Calculated properties

Compound; Symmetry; Case; Functional; Remark; Result; lab value
Rh4CuAl5; P4/mmm, no. 123; +1.2% equibiaxial strain in (001); SOGGA11; -; volume 13.7 Å³/atom; -
Zr3AlN; Cmcm, no. 63; +1.5% strain applied along the [001] axis; MACE-MPA-0 (machine-learned potential); -; "energy relative to the unstrained cell 2.277 meV/atom; uniaxial stress, positive in tension 2.786 GPa"; -
HfZr2N; Immm, no. 71; +1.5% equibiaxial strain in (001); TM; -; "density of states within about 0.2 eV of the Fermi level 0.527 states/eV per atom; mean Fermi velocity 3.751 10⁵ m/s"; -
C6H16O14; P-1, no. 2; at a pressure of 8 GPa; HSE06+D3; -; calculated band gap 7.35 eV; -
Ti4ZnCd; Pmmn; -; MACE-MPA-0 (machine-learned potential); -; "shear modulus (Hill average) 37.22 GPa; Young's modulus (Hill average) 99.58 GPa; Poisson's ratio (Hill average) 0.338; longitudinal speed of sound in a polycrystal 5.062 km/s; transverse speed of sound in a polycrystal 2.506 km/s; elastic Debye temperature 324.2 K"; -
InGa3Al4As8; R3m, no. 160; -; HSE06; -; calculated band gap 1.44 eV; -
Cu3AlGa2Te6; Cm, no. 8; Cm ordered phase, 40% dissimilar pairs; r2SCAN; -; "density 5.639 g/cm³; mean distance to the nearest neighbour 2.574 Å; lattice constant a 7.369 Å; lattice constant b 12.79 Å; lattice constant c 14.04 Å; β of the conventional cell 90.03 °"; -
Mn3Co4Ge; Cmcm, no. 63; -; r2SCAN; -; "largest spin moment on one atom 3.192 μB; energy relative to the I4/mmm order 1.912 meV/atom"; -
Sr2VNbO6; C2/m, no. 12; alternating spin-up and spin-down (001) planes; r2SCAN; doubtful: it includes the strain energy of another functional's geometry; energy relative to the ferromagnetic start -105.2 meV per V atom; -
Ba4Mg3Li; P4/mmm, no. 123; -; PET-OMAD-S (machine-learned potential); -; "shear modulus (Hill average) 8.61 GPa; Young's modulus (Hill average) 21.41 GPa; elastic constant C11 21.69 GPa; elastic constant C12 10.51 GPa; elastic constant C13 10.91 GPa; elastic constant C33 17.39 GPa"; -
TaV3B4; P-1, no. 2; -; LDA; -; density of states within about 0.4 eV of the Fermi level 0.319 states/eV per atom; -
cubic lanthanum aluminum oxide; Pm-3m, no. 221; -; r2SCAN; -; volume 10.8 Å³/atom; volume 11.08 Å³/atom (diffraction)